First-principles data

Stillinger-Weber (force field) predicts that orthorhombic Hg4STe2Se (space group Pmm2, orthorhombic) has a polycrystalline shear modulus in the Voigt-Reuss-Hill approximation of 16.00 GPa, an isotropic Young's modulus in the Voigt–Reuss–Hill (VRH) scheme of 43.24 GPa, a VRH Poisson's ratio of 0.352, a longitudinal acoustic velocity (polycrystalline average) of 2.938 km s⁻¹, a v_t (polycrystal) of 1.405 km s⁻¹ and a Debye temperature (elastic) of 151.5 K.
SevenNet-0 (machine-learned potential) predicts that Ti3Nb2Cr3N8 (space group Pm) has a polycrystalline shear modulus in the Voigt-Reuss-Hill approximation of 60.84 GPa and an isotropic Young's modulus in the Voigt–Reuss–Hill (VRH) scheme of 164.8 GPa.
MACE-MPA-0 (machine-learned potential) predicts that rhombohedral AlIn2GaO6 (space group R3, rhombohedral) has a polycrystalline shear modulus in the Voigt-Reuss-Hill approximation of 81.32 GPa, an isotropic Young's modulus in the Voigt–Reuss–Hill (VRH) scheme of 210.1 GPa, a single-crystal elastic constant C11 of 320.3 GPa, a single-crystal elastic constant C12 of 146.1 GPa, a single-crystal elastic constant C13 of 91.98 GPa and a single-crystal elastic constant C33 of 241.4 GPa.
MACE-MPA-0 (machine-learned potential) predicts that cubic PdIn (space group Pm-3m, cubic) has a polycrystalline shear modulus in the Voigt-Reuss-Hill approximation of 23.69 GPa, an isotropic Young's modulus in the Voigt–Reuss–Hill (VRH) scheme of 66.08 GPa, a single-crystal elastic constant C11 of 116.9 GPa, a single-crystal elastic constant C12 of 98.43 GPa, a single-crystal elastic constant C44 of 43.62 GPa and a VRH Poisson's ratio of 0.395.
PET-OMat-S+D3(BJ) (machine-learned potential) gives rhombohedral InBPAs (space group R3m, rhombohedral) a polycrystalline shear modulus in the Voigt-Reuss-Hill approximation of 43.58 GPa, an isotropic Young's modulus in the Voigt–Reuss–Hill (VRH) scheme of 110.0 GPa, a single-crystal elastic constant C11 of 119.9 GPa, a single-crystal elastic constant C12 of 36.60 GPa, a single-crystal elastic constant C13 of 50.83 GPa and a single-crystal elastic constant C33 of 201.9 GPa.
PET-OMat-S (machine-learned potential) gives RhNi2Fe3 (space group P3m1) a polycrystalline shear modulus in the Voigt-Reuss-Hill approximation of 53.20 GPa, an isotropic Young's modulus in the Voigt–Reuss–Hill (VRH) scheme of 145.2 GPa, a single-crystal elastic constant C11 of 313.5 GPa, a single-crystal elastic constant C12 of 141.4 GPa, a single-crystal elastic constant C13 of 89.37 GPa and a single-crystal elastic constant C33 of 344.6 GPa.
MACE-MPA-0 (machine-learned potential) gives perovskite rubidium manganese trifluoride (remark: not the ground state) a polycrystalline shear modulus in the Voigt-Reuss-Hill approximation of 30.66 GPa, an isotropic Young's modulus in the Voigt–Reuss–Hill (VRH) scheme of 77.45 GPa, a single-crystal elastic constant C11 of 94.11 GPa, a single-crystal elastic constant C12 of 34.66 GPa, a single-crystal elastic constant C44 of 31.30 GPa and a VRH Poisson's ratio of 0.263. Experiment gives it a shear modulus of 34.1 GPa (perovskite (cubic), 295 K, Hill average from single-crystal constants, ultrasonic pulse), a C11 of 117.4 GPa (300 K, continuous-wave ultrasonic transmission), a C12 of 42.1 GPa (single crystal, 298 K, adiabatic), a C44 of 31.9 GPa (at 300 K, by continuous-wave ultrasonic transmission) and a Poisson's ratio of 0.283 (cubic perovskite, 295 K, Hill average of single-crystal elastic constants, ultrasonic pulse).
MACE-MPA-0 (machine-learned potential) gives hexagonal Sc2InGaS6 (space group P-6m2, hexagonal) a polycrystalline shear modulus in the Voigt-Reuss-Hill approximation of 20.54 GPa, an isotropic Young's modulus in the Voigt–Reuss–Hill (VRH) scheme of 56.60 GPa, a single-crystal elastic constant C11 of 102.0 GPa, a single-crystal elastic constant C12 of 77.57 GPa, a single-crystal elastic constant C13 of 57.52 GPa and a single-crystal elastic constant C33 of 108.2 GPa.
PET-OMat-S (machine-learned potential) predicts that rhombohedral In4GaSb5 (space group R3m, rhombohedral) has a polycrystalline shear modulus in the Voigt-Reuss-Hill approximation of 17.65 GPa, an isotropic Young's modulus in the Voigt–Reuss–Hill (VRH) scheme of 46.00 GPa, a single-crystal elastic constant C11 of 65.91 GPa, a single-crystal elastic constant C12 of 27.98 GPa, a single-crystal elastic constant C13 of 22.24 GPa and a single-crystal elastic constant C33 of 74.64 GPa.
MACE-MPA-0 (machine-learned potential) gives NbWCo6 (space group P-6m2) a polycrystalline shear modulus in the Voigt-Reuss-Hill approximation of 111.8 GPa, an isotropic Young's modulus in the Voigt–Reuss–Hill (VRH) scheme of 291.8 GPa, a single-crystal elastic constant C11 of 418.6 GPa, a single-crystal elastic constant C12 of 169.7 GPa, a single-crystal elastic constant C13 of 154.7 GPa and a single-crystal elastic constant C33 of 448.9 GPa.
PET-MAD-S 1.6 (machine-learned potential) gives cubic double perovskite Ba2BiTaO6 a polycrystalline shear modulus in the Voigt-Reuss-Hill approximation of 61.44 GPa, an isotropic Young's modulus in the Voigt–Reuss–Hill (VRH) scheme of 159.3 GPa, a single-crystal elastic constant C11 of 272.2 GPa, a single-crystal elastic constant C12 of 59.68 GPa, a single-crystal elastic constant C44 of 41.86 GPa and a VRH Poisson's ratio of 0.297.
Stillinger-Weber (force field) predicts that Hg2Zn3S2Se3 (space group R3m) has a polycrystalline shear modulus in the Voigt-Reuss-Hill approximation of 26.52 GPa, an isotropic Young's modulus in the Voigt–Reuss–Hill (VRH) scheme of 70.40 GPa, a single-crystal elastic constant C11 of 105.2 GPa, a single-crystal elastic constant C12 of 50.31 GPa, a single-crystal elastic constant C13 of 47.17 GPa and a single-crystal elastic constant C33 of 112.3 GPa.
PET-OMat-S (machine-learned potential) gives tetragonal copper(II) oxide (CuO) (space group P4_2/mmc, tetragonal) a polycrystalline shear modulus in the Voigt-Reuss-Hill approximation of 24.00 GPa, an isotropic Young's modulus in the Voigt–Reuss–Hill (VRH) scheme of 68.35 GPa, a single-crystal elastic constant C11 of 206.8 GPa, a single-crystal elastic constant C12 of 76.11 GPa, a single-crystal elastic constant C13 of 129.1 GPa and a single-crystal elastic constant C33 of 342.2 GPa. As measured, CuO (C2/c) has a shear modulus of 47 GPa (polycrystal, measured elastic data extrapolated to full density) and a Young's modulus of 125 GPa (polycrystal, measured elastic data extrapolated to full density).
MACE-MPA-0 (machine-learned potential) predicts that WZ aluminium arsenide has a polycrystalline shear modulus in the Voigt-Reuss-Hill approximation of 34.47 GPa, an isotropic Young's modulus in the Voigt–Reuss–Hill (VRH) scheme of 91.17 GPa, a single-crystal elastic constant C11 of 132.6 GPa, a single-crystal elastic constant C12 of 66.17 GPa, a single-crystal elastic constant C13 of 53.11 GPa and a single-crystal elastic constant C33 of 161.3 GPa. As measured, AlAs (F-43m) has a shear modulus of 44 GPa and a Young's modulus of 116 GPa.
PET-OMat-S (machine-learned potential) predicts that trigonal cadmium metaarsenate (CdAs2O6) (space group P-31m, trigonal) (lattice fixed to that of MnAs2O6) has a polycrystalline shear modulus in the Voigt-Reuss-Hill approximation of 73.27 GPa, an isotropic Young's modulus in the Voigt–Reuss–Hill (VRH) scheme of 191.8 GPa, a single-crystal elastic constant C11 of 353.8 GPa, a single-crystal elastic constant C12 of 157.3 GPa, a single-crystal elastic constant C13 of 95.01 GPa and a single-crystal elastic constant C33 of 194.7 GPa.
r²SCAN+rVV10 predicts that cubic perovskite strontium chromite has a polycrystalline shear modulus in the Voigt-Reuss-Hill approximation of 111.9 GPa, an isotropic Young's modulus in the Voigt–Reuss–Hill (VRH) scheme of 282.7 GPa, a largest local magnetic moment (spin contribution) of 1.941 μB, a VRH Poisson's ratio of 0.263, a longitudinal acoustic velocity (polycrystalline average) of 7.865 km s⁻¹ and a v_t (polycrystal) of 4.462 km s⁻¹. Measurements on SrCrO3 (tetragonal perovskite, P4/mmm) find an ordered moment of 0.8 μB (for Cr, minority tetragonal phase).